Calculated properties

## Ba<sub>4</sub>Al<sub>2</sub>Ge<sub>2</sub>AsP (Pm, no. 6)
DFT-r2SCAN results
mean atomic volume: 33.5 Å^3/atom

## C<sub>7</sub>H<sub>8</sub>S (P2<sub>1</sub>, no. 4), P = 6 GPa
HSE06+D3 results
mean atomic volume: 8.0 Å^3/atom

## Ca2IrO4 (I4/mmm)
SevenNet-l3i5 (machine-learned potential) results
mean atomic volume: 13.1 Å^3/atom
lab value: Ca2IrO4 (P-62m): volume = 11.70 Å³/atom (diffraction)

## Pd<sub>4</sub>AuCuSn<sub>4</sub> (Pm, no. 6)
DFT-HSE06 results
mean atomic volume: 18.9 Å^3/atom

## Ni<sub>2</sub>MnFe (P4/mmm, no. 123)
MEAM (force field) results
mean atomic volume: 11.6 Å^3/atom

## KAgH3 (I4/mmm)
vdW-DF2 results
mean atomic volume: 15.5 Å^3/atom

## lithium niobate-type zinc metagermanate, P = 3 GPa
DFT-HSE06 results
mean atomic volume: 9.4 Å^3/atom

## GeS2 (I-42d), -3% uniaxial strain along [001]
DFT-r2SCAN results
mean atomic volume: 24.3 Å^3/atom
lab value: unstrained GeS2 (I-42d): volume = 22.88 Å³/atom (diffraction)

## LaIrGa<sub>2</sub> (Cmcm, no. 63)
DFT-HSE06 results
mean atomic volume: 20.9 Å^3/atom

## SnPt<sub>2</sub>Se<sub>6</sub> (C2/m, no. 12), [010] axis strained uniaxially by +0.5%
PET-MAD-S 1.6+D3(BJ) (machine-learned potential) results
mean atomic volume: 23.5 Å^3/atom

## Ta5S8 (C2/m)
rev-vdW-DF2 results
mean atomic volume: 17.9 Å^3/atom

## CoPtNiSi3 (Pmm2), under biaxial strain of -1% in the (100) plane
DFT-r2SCAN results
mean atomic volume: 13.5 Å^3/atom

## TiMnAgTe4 (Imma)
MACE-MPA-0 (machine-learned potential) results
mean atomic volume: 28.3 Å^3/atom

## C6H5IN2 (P-1)
rVV10 results
mean atomic volume: 13.1 Å^3/atom

## AuSnSb (P213)
BEEF-vdW results
mean atomic volume: 26.7 Å^3/atom

## La<sub>4</sub>CoBiSb (Amm2, no. 38), [100] axis strained uniaxially by -1.5%
MACE-MPA-0 (machine-learned potential) results
mean atomic volume: 29.8 Å^3/atom

## W<sub>4</sub>S<sub>4</sub>Te<sub>3</sub>Se (Cm, no. 8), [010] axis strained uniaxially by -0.8%
r2SCAN+D3(BJ) results
mean atomic volume: 20.8 Å^3/atom

## Ca<sub>2</sub>Li<sub>2</sub>STeF<sub>2</sub> (P4mm, no. 99)
rev-vdW-DF2 results
mean atomic volume: 17.6 Å^3/atom

## Sc<sub>3</sub>Rh<sub>2</sub>Pt (P4/mmm, no. 123), (001) plane strained biaxially by -2%
DFT-HSE06 results
remark: doubtful: the k-mesh, or the interpolation on it, may be too coarse
mean atomic volume: 16.5 Å^3/atom

## Ca<sub>2</sub>Sn<sub>2</sub>SeS<sub>3</sub> (I4/mmm, no. 139)
DFT-r2SCAN results
mean atomic volume: 24.7 Å^3/atom

## Cs<sub>2</sub>LiYI<sub>6</sub> (Fm-3m, no. 225), [110] axis strained uniaxially by +2%
DFT-PBEsol results
mean atomic volume: 41.4 Å^3/atom

## theta-Al<sub>2</sub>Cu (I4/mcm, no. 140), (100) plane strained biaxially by -1.2%
SevenNet-0 (machine-learned potential) results
mean atomic volume: 14.7 Å^3/atom
lab value: unstrained Al2Cu (I4/mcm): volume = 14.96 Å³/atom (diffraction)

## CsKO<sub>8</sub>BrCl (R3m, no. 160)
DFT (LDA) results
mean atomic volume: 16.0 Å^3/atom

## Ca<sub>2</sub>Cu<sub>2</sub>AsSb (Pmmn, no. 59)
DFT-r2SCAN results
mean atomic volume: 21.7 Å^3/atom

## simple cubic barium bismuthate
WC results
mean atomic volume: 16.7 Å^3/atom
lab value: BaBiO3 (C2/m): volume = 16.35 Å³/atom (diffraction)

## In<sub>2</sub>GeS<sub>5</sub> (P1, no. 1)
DFT-r2SCAN results
mean atomic volume: 28.3 Å^3/atom

## AcLaTl2Te3Se (C2/m), Cm order with 42% unlike pairs
PET-OMat-S (machine-learned potential) results
mean atomic volume: 38.6 Å^3/atom

## SnSi<sub>7</sub> (P-4m2, no. 115)
SevenNet-0 (machine-learned potential) results
mean atomic volume: 21.7 Å^3/atom

## Pb2La2ZnW2O12 (R-3)
DFT-PBEsol results
mean atomic volume: 12.9 Å^3/atom

## IrCo<sub>2</sub>Ni<sub>2</sub>Si<sub>10</sub> (R3m, no. 160)
GFN1-xTB (tight binding) results
remark: doubtful: it relaxed to a cell whose proportions differ from the given one's by over 8%
mean atomic volume: 15.3 Å^3/atom

## Ca<sub>2</sub>ZnO<sub>3</sub> (P-3m1, no. 164)
rMS-RPBEl results
mean atomic volume: 12.9 Å^3/atom

## Pb3CdSe4 (P4/mmm)
GFN1-xTB (tight binding) results
mean atomic volume: 25.8 Å^3/atom